Crystal	Symmetry	System	experiment	Theory	Remark	Result
fluorite-type CoF$_2$	-	-	CoF2 (P42/mnm): volume = 11.69 Å³/atom (diffraction)	r2SCAN+U	-	average volume per atom 10.3 Å³ per atom
MgPd4Cu3	P4/mmm	(100) surface, ending in MgPd2Cu over Pd2Cu2	-	r2SCAN	-	workfunction 4.45 eV
4H-SiC	-	N in an interstitial position (N$_\text{i}$)	-	r2SCAN with HSE06 band edges	-	full width at half maximum of the emission band at room temperature for electron capture at charge +1 0.53 eV
Y2ZnO4	C2/m	interstitial H	-	HSE06	-	(+/-) defect level above the top of the valence band 2.88 eV; (+/-) defect level below the bottom of the conduction band 1.75 eV
monoclinic HfO2	P21/c	Ca on Hf's site next to Ti on Hf's site	-	r2SCAN	-	(2-/3-) defect level above the top of the valence band 3.93 eV
Mn3Al5	I4/mmm	(101) surface, ending in half a plane of Al over Al and Mn	-	r2SCAN	-	local moment on the manganese atoms nearest the surface 3.79 μB
MgO	Fm-3m	Na on Mg's site next to Na on Mg's site	-	HSE06	-	total magnetization for charge state q = 0 2 μB; total magnetization for charge state q = -1 1 μB; total magnetization for charge state q = -2 0 μB
AuInS	P21/c	Au vacancy	-	HSE06	-	(+/-) defect level above the top of the valence band 0.65 eV; (+/-) defect level below the bottom of the conduction band 0.73 eV
α-quartz SiO$_2$	-	C-Cu pair (C$_\text{Si}$–Cu$_\text{i}$)	-	PBE0	C_Si–Cu_i can rearrange into a lower defect	binding energy of the complex (energy cost of separating the pair) for C$_\text{Si}$[0] + Cu$_\text{i}$[2+] -> (C$_\text{Si}$-Cu$_\text{i}$)[2+] 0.74 eV; binding energy of the complex (energy cost of separating the pair) for C$_\text{Si}$[0] + Cu$_\text{i}$[+] -> (C$_\text{Si}$-Cu$_\text{i}$)[+] 0.26 eV
cation-ordered rocksalt Li$_3$NbO$_4$	-	O vacancy (V$_\text{O}$), 24g site at (0.12, 0.12, 0.64)	-	DD-RSH-CAM	further charges may be stable	zero-phonon line for hole capture in charge state +1 4.52 eV; relaxation energy for hole capture in charge state +1 1.35 eV; mean energy of the phonons coupled to hole capture by a centre of charge +1 71 meV; S (Huang–Rhys, lower bound) for h⁺ capture at q = +1 18.9; crossing-point barrier for nonradiative multiphonon hole capture by the center in charge state +1 1.86 eV; photoluminescence peak energy for radiative recombination of a valence-band hole with the defect in charge state +1 3.17 eV
α-Cu3V2O8	P-1	(011) surface, ending in Cu over O, from the bulk band edges	-	r2SCAN	-	ionization energy 6.67 eV
BaTeS$_3$	#62	Cl at the S position (Cl$_\text{S}$), on the 4c site with fractional coordinates (0.13, 0.25, 0.56)	-	r2SCAN+rVV10 with HSE06 band edges	-	spectral width of the emission at room temperature (h⁺ capture, initial q = 0) 0.49 eV
Zr$_6$MnGe$_2$	#189	(11-20) surface plane, terminated by 2 Zr over MnGe$_2$	-	r2SCAN	-	workfunction 3.39 eV
WZ AlAs	-	Se at the As position (Se$_\text{As}$), at the chemical potential limit most favorable to the defect	-	r2SCAN with HSE06 band edges	further charges may be stable	energy of defect formation with the Fermi level at the gap centre 0.33 eV
MnP2O7	P21/c	(010) surface, ending in O over O	-	r2SCAN+U	-	filled surface-state position with respect to the VB maximum 0.38 eV; depth of empty surface states below the conduction band minimum 0.54 eV; mean of the two principal surface stresses (tension positive) -0.6 N/m
A15 Nb$_3$Al	-	(100) surface plane, terminated by a half-occupied layer of Nb over Nb$_2$Al	-	r2SCAN	-	average surface energy 2.23 J/m2; tensile surface stress averaged over both faces and all in-plane directions 2.4 N/m
Fe$_{0.125}$Cd$_{0.875}$Se	#186	random alloy	-	r2SCAN+rVV10	-	ΔH$_f$ -0.66 eV/atom
CaMn(CO$_3$)$_2$	#148	(10-14) surface plane, terminated by O over O and CaMnC$_2$O$_2$, from the bulk band edges	-	r2SCAN+U	-	ionization energy 5.90 eV
CsMgH$_3$	#166	Cs interstitial (Cs$_\text{i}$), Δμ from equilibrium with the host's decomposition products	-	r2SCAN with HSE06 band edges	further charges may be stable	energy of defect formation with the Fermi level at the gap centre 2.08 eV
ErNaS2	R-3m	Fe substitutional on Er, at the allowed chemical potentials that minimize its formation energy	-	r2SCAN with HSE06 band edges	-	E$_{form}$ at the VBM (q = +2) 0.39 eV; E$_{form}$ at the VBM (q = +1) 0.51 eV; E$_{form}$ at the VBM (q = 0) 0.90 eV; E$_{form}$ at the VBM (q = -1) 2.66 eV; E$_{form}$ at the VBM (q = -2) 5.93 eV; E$_{form}$ at the VBM (q = -3) 10.06 eV
Cu$_2$ScO$_4$	#88	(211) surface plane, terminated by O over O and ScO, from the bulk band edges	-	r2SCAN	-	ionization energy 5.64 eV
RbCdCl$_3$	#62	Tm at the Cd position (Tm$_\text{Cd}$), at the chemical potential limit most favorable to the defect	-	r2SCAN+rVV10 with HSE06 band edges	further charges may be stable	energy of defect formation with the Fermi level at the gap centre -0.48 eV
ScCrN2	R-3m	(10-11) surface, ending in half a plane of N over half a plane of Cr, half a plane of N and Sc, from the bulk band edges	-	r2SCAN	-	EA 3.27 eV
UFeSi	#62	(101) surface plane, terminated by U over USi	-	r2SCAN	-	mean of the two principal surface stresses (tension positive) 1.1 N/m
wurtzite BeO	#186	Li in an interstitial position (Li$_\text{i}$)	-	HSE06	further charges may be stable	spectral width of the emission at room temperature (h⁺ capture, initial q = 0) 1.26 eV
GaN	-	C-Ca pair (C$_\text{N}$–Ca$_\text{Ga}$)	-	HSE06	-	binding energy of the complex (energy cost of separating the pair) for Fermi energy at mid-gap -0.22 eV; binding energy of the complex (energy cost of separating the pair) for Fermi energy at the conduction band edge -1.33 eV; binding energy of the complex (energy cost of separating the pair) for neutral pair from neutral constituents 0.67 eV
inverse spinel MgGa2O4	Imma	Ga on Mg's site, in the growth that favours it most	-	r2SCAN with HSE06 band edges	-	energy of defect formation with the Fermi level at the gap centre -1.48 eV
Al$_4$SiO$_8$	#12	Co at the Al position (Co$_\text{Al}$), on the 4i (0.24, 0, 0.64) site	-	HSE06	-	(+/0) defect level above the top of the valence band 0.36 eV; (+/0) defect level below the bottom of the conduction band 6.27 eV; (0/-) defect level above the top of the valence band 2.69 eV; (0/-) defect level below the bottom of the conduction band 3.94 eV
ordered inverse spinel Zn$_2$TiO$_4$	-	H in an interstitial position (H$_\text{i}$)	-	r2SCAN with HSE06 band edges	-	zero-phonon line for hole capture in charge state 0 3.57 eV; relaxation energy for hole capture in charge state 0 0.81 eV; mean energy of the phonons coupled to hole capture by a centre of charge 0 68 meV; S (Huang–Rhys, lower bound) for h⁺ capture at q = 0 11.8; crossing-point barrier for nonradiative multiphonon hole capture by the center in charge state 0 2.37 eV; photoluminescence peak energy for radiative recombination of a valence-band hole with the defect in charge state 0 2.76 eV
Ba$_2$CaWO$_6$	#87	La at the Ba position (La$_\text{Ba}$)	-	r2SCAN with HSE06 band edges	further charges may be stable	no. of unpaired electrons for defect charge +1 0.00; no. of unpaired electrons for defect charge 0 1
Sr$_{0.25}$Ba$_{0.75}$Cu$_2$O$_2$	#141	random alloy	-	HSE06	-	calculated bandgap energy 2.71 eV
YPd$_5$Al$_2$	#139	(001) surface plane, terminated by YPd over 2 Pd	-	r2SCAN	-	workfunction 3.80 eV